Computed values

Formula; Space group; Case; Theory; Result; experiment
Ru2VGa intermetallic; P4/mmm; -; r2SCAN; ΔHf -0.53 eV atom⁻¹; -
NaMn2SbSe; P4mm; -; HSE06; calculated lowest direct bandgap 1.83 eV; -
P4O6S4; I-4c2; -; r2SCAN+rVV10; V/N 19.0 Å^3/atom; volume = 20.20 Å³/atom (diffraction)
Sr2Pt intermetallic; Fm-3m; wavelength: 633, thickness: 10; PBEsol; "lowest principal plasma energy 1.58 eV; optical transmission window width above the lowest-energy plasmon 0.00 eV; reflectance (633 nm) 67 %; plasmonic quality factor −ε1/ε2 at 633 nm 0.83; CIELAB lightness 84; red–green coordinate a* -13"; -